Calculated properties

rhombohedral Bi2Te3 (R-3m) by vdW-DF-cx → calculated E$_g$ 0.26 eV; vs experimental value: band gap = 0.13 eV (rhombohedral tetradymite, earlier experiments)